## (11-20) Be$_{2}$Hf surface (space group P6/mmm), t$_{film}$ = 3.8 Å
r2SCAN+SOC results
mean density of states in a window of roughly ±0.2 eV centred on E$_{F}$: 0.988 states/eV per atom

## RaIrPtO$_{6}$ (space group P312)
r²SCAN results
remark: doubtful: the gap is so narrow that the bands may be crossed or inverted
calculated electronic band gap: 0.03 eV

## ScGa2AlN4 (space group Ama2)
MACE-MPA-0 (machine-learned potential) results
formation energy per atom: -0.98 eV per atom

## SrRhZn (space group Pnma)
HSE06 results
mean density of states in a window of roughly ±0.4 eV centred on E$_{F}$: 0.358 states/eV per atom

## (0 1 0) Pt$_{4}$CuSn surface (space group C2/m), t$_{film}$ = 9.4 Å
PBEsol results
surface energy: 2.09 J m⁻²

## PtAg$_{8}$ (space group I4/mmm)
LDA results
mean density of states in a window of roughly ±0.4 eV centred on E$_{F}$: 0.263 states/eV per atom

## Au3Sn2Ge2 (space group C2/m)
HSE06 results
remark: doubtful: it includes the strain energy of another functional's geometry
formation energy per atom: 0.05 eV per atom

## MgCdTe2 (space group Cm)
MACE-MPA-0+D3(BJ) (machine-learned potential) results
formation energy per atom: -0.58 eV per atom

## (11-20) InAu$_{2}$Sb surface (space group P-6m2), t$_{film}$ = 8.6 Å
r²SCAN results
surface energy: 0.67 J m⁻²

## (1 1 0) MoMnFeAl surface (space group F-43m), t$_{film}$ = 6.1 Å
rev-vdW-DF2 results
work function: 4.97 eV

## Li$_{5}$AlS$_{4}$ (space group P2$_{1}$/m), point defect Al$_{\mathrm{i}}^{0}$, 40-atom supercell, elemental reference states
rev-vdW-DF2 results
remark: doubtful: it includes the strain energy of another functional's geometry
formation enthalpy: 4.44 eV

## (11-20) ordered CdS$_{0.6}$Te$_{0.4}$ surface (space group R3m), t$_{film}$ = 4.3 Å
HSE06 results
calculated lowest direct bandgap: 2.896 eV

## PtCu$_{2}$Al (space group I-4m2)
r²SCAN results
mean density of states in a window of roughly ±0.2 eV centred on E$_{F}$: 0.321 states/eV per atom
Fermi velocity averaged over the Fermi surface: 8.325 10⁵ m/s

## Ti$_{3}$Pd$_{4}$ (space group R-3), point defect V$_{\mathrm{Pd}}^{0}$ (14-fold site), simulation box of 28 atoms
HSE06 results
mean density of states in a window of roughly ±0.4 eV centred on E$_{F}$: 0.603 states/eV per atom

## U$_{2}$PN$_{2}$ (space group I4/mmm)
r²SCAN results
mean density of states in a window of roughly ±0.4 eV centred on E$_{F}$: 0.829 states/eV per atom
spin polarisation near the Fermi level: 98.12 %
largest single-site spin moment (m$_{max}$): 1.275 μ_B
measured: U2PN2 (P-3m1): ordered moment 1.7 μB (for U, 4 K, neutron diffraction)

## Ca$_{3}$LaTi$_{4}$O$_{12}$ (space group Pm), vanadium dopant on a Ti site (site 2 of 2), 1 out of 8
r²SCAN results
remark: doubtful: two programs disagree under PBEsol
largest single-site spin moment (m$_{max}$): 1.596 μ_B

## (1 1 0) AgBi$_{2}$F$_{8}$ surface (space group C2/m), t$_{film}$ = 3.5 Å
LDA results
mean density of states in a window of roughly ±0.2 eV centred on E$_{F}$: 0.420 states/eV per atom

## Mg4Pt2Ag (space group R-3m), (10-11) surface, 11.5 Å film
PBEsol results
work function: 3.54 eV

## (11-20) CsZnAs surface (space group P-6m2), t$_{film}$ = 10.6 Å
HISS+SOC results
calculated electronic band gap: 1.84 eV

## V5Al (space group Cmmm)
PBEsol results
minimum optical phonon frequency ω$_{min}$ at the Γ point (imaginary modes negative): 146.2 cm^-1

## Sr$_{2}$AuAl (space group R3m), point defect Al$_{\mathrm{Au}}^{0}$, simulation box of 52 atoms
r²SCAN results
average outward movement of the atoms coordinating the defect site: 0.014 Å
displacement d$_{max}$ of the most displaced host atom: 0.060 Å

## Pt$_{5}$S$_{3}$Se$_{5}$Te$_{2}$ (space group P3m1)
optPBE-vdW results
mean density of states in a window of roughly ±0.4 eV centred on E$_{F}$: 0.282 states/eV per atom

## NbWPtAl$_{3}$ (space group R3m)
r²SCAN results
compression modulus: 197 GPa

## (1 1 0) orthorhombic palladium monogermanide surface, t$_{film}$ = 9.1 Å
SOGGA results
remark: doubtful: it includes the strain energy of another functional's geometry
surface energy: 1.46 J m⁻²